Simulation summary

r2SCAN-L predicts that A15 Ti3Ir has a volume per atom of 15.7 A^3/atom. In experiments on Ti3Ir (Pm-3n), the volume is 15.64 Å³/atom (diffraction).
r2SCAN+rVV10 gives V6WPd (Pmmm) an electronic density of states near the Fermi level (within about 0.4 eV) of 0.821 states/eV per atom and a total energy with respect to the I4/mmm-ordered phase of -29.46 meV per atom.
M06-SX predicts that MnPdSeS3 (Cm) (-0.8% [010] uniaxial strain) has a theoretical band gap E_g of 0.00 eV.
rev-vdW-DF2 gives MgCdSn2O4 (Pmm2) (remark: doubtful) an average electron effective mass of 0.43 m0.
r2SCAN+rVV10 predicts that Pd2SeS3 (P2_1) ((001) plane strained biaxially by -2.4%, remaining dimensions unchanged) has a strain-induced change in total energy of 16.44 meV per atom and an average in-plane stress (σ_xx + σ_yy)/2 (tensile > 0) of -5.823 GPa.
DFT (PBEsol) gives NbNO5 (P4/nmm) an E_f of -1.23 eV/atom.
r2SCAN meta-GGA predicts that LiLa2FeO6 (R-3) ((11-20) plane strained biaxially by -3%, remaining dimensions unchanged) (remark: not the ground state) has a net magnetic moment μ of 0.30 μ_B/atom.
r2SCAN meta-GGA predicts that chalcopyrite AgGaSe2 (sheared by +0.75% between the [110] and [001] axes) has a hole conductivity effective mass (directional harmonic mean) of 0.245 m0, a strain-induced change in total energy of 0.090 meV per atom and a τ of 0.163 GPa.
MS0 gives FeNb2S6 (Cm) (+1.6% [010] uniaxial strain) (remark: doubtful) a hole conductivity effective mass (directional harmonic mean) of 1.942 m0.
N12-SX gives SrAg2SnS4 (I222) (-2.4% [010] uniaxial strain) a theoretical band gap E_g of 1.12 eV.
r2SCAN+D3(BJ) predicts that C20H14F4O4 (P-1) has a volume per atom of 9.9 A^3/atom. As measured, it has a volume of 10.13 Å³/atom (203 K, diffraction).
DFT (PBEsol) gives ScGa2AlN4 (Pm) a volume per atom of 11.8 A^3/atom.